GaNaAs (#12) was studied in PBEsol, where its atomic volume equals 23 Å3/atom.
BaAg5 (F-43m) was studied in PBEsol+U, where its atomic volume equals 21 Å3/atom. In the lab, BaAg5 (P6/mmm) shows a volume of 21.94 Å³/atom (diffraction).
Ca2STe (R3m) was studied in AM05, where its atomic volume equals 27 Å3/atom.
SnSi3 (#59) was studied in PBEsol, where its atomic volume equals 23 Å3/atom.
Within PET-OMat-S (machine-learned potential), Ag2SrSe2 (#164) is found to have an atomic volume of 25 Å3/atom.
NbS (#63) was studied in PBEsol, where its atomic volume equals 15 Å3/atom. In experiments on NbS (P-6m2), the volume is 15.55 Å³/atom (diffraction).
GaTiSi (#63) (P = 6 GPa) was studied in LDA, where its atomic volume equals 14 Å3/atom.
Within r2SCAN, Al2Ga3N4P (#160) is found to have an atomic volume of 12 Å3/atom.
TaScBa2O6 (#12) was studied in PBEsol, where its atomic volume equals 14 Å3/atom.
Within HSE06, WTi5 (#123) is found to have an atomic volume of 17 Å3/atom.
Zn3Hg3Cd2S8 (#156) was studied in PBEsol, where its atomic volume equals 23 Å3/atom.
Within r2SCAN, AgYSeS (#156) ((0001) biaxial strain, ε = -0.5%) is found to have an atomic volume of 25 Å3/atom.
MgGeSe3 (#148) was studied in BLYP, where its atomic volume equals 25 Å3/atom.
Within PBEsol, Al2In3N5 (#119) is found to have an atomic volume of 13 Å3/atom.
Within vdW-DF2, IrPt (Pm-3m) is found to have an atomic volume of 17 Å3/atom.
AlGaIn2Sb3As (#1) ((001) biaxial strain, ε = -2%) was studied in PBEsol0, where its atomic volume equals 29 Å3/atom.
PtMgH4 (#71) was studied in PBEsol, where its atomic volume equals 9 Å3/atom.
Within r2SCAN, PtNiZn2Y2Ge4 (#21) is found to have an atomic volume of 17 Å3/atom.
GaZrSc (#129) was studied in HISS, where its atomic volume equals 21 Å3/atom.
Within AM05, Li2GeSe2Te (#44) ((001) biaxial strain, ε = -1.5%) is found to have an atomic volume of 26 Å3/atom.
AlMg2NaS4 (#121) was studied in r2SCAN, where its atomic volume equals 23 Å3/atom.
Mg4Te3Se (#221) was studied in r2SCAN, where its atomic volume equals 25 Å3/atom.
Mg2Pb2SnS5 (R3m) (-1.2% uniaxial strain along [0001]) was studied in MACE-MPA-0 (machine-learned potential), where its atomic volume equals 23 Å3/atom.
Within PBEsol, SnMgPb2Se4 (#10) (+2.25% [010] uniaxial strain) is found to have an atomic volume of 26 Å3/atom.
Within HSE06, Ni2CoZr3Si3 (#189) is found to have an atomic volume of 15 Å3/atom.
Within MACE-MPA-0 (machine-learned potential), Ti6Ru2ZnCd3 (I4mm) (remark: doubtful: it relaxed to a cell whose proportions differ from the given one's by over 8%) is found to have an atomic volume of 17 Å3/atom.
Within r2SCAN+D3(BJ), AgMgCsTe2 (#67) is found to have an atomic volume of 35 Å3/atom.
Within MS0, Pb3SnSSe3 (#160) is found to have an atomic volume of 28 Å3/atom.
Zn4Hg3Se7 (#146) was studied in HSE06, where its atomic volume equals 26 Å3/atom.
Within N12, ZnPd3Ag2 (#123) is found to have an atomic volume of 15 Å3/atom.
RhCs3F6 (#148) was studied in PBEsol, where its atomic volume equals 21 Å3/atom.
Sn3Ga7 (#12) was studied in PBEsol, where its atomic volume equals 21 Å3/atom.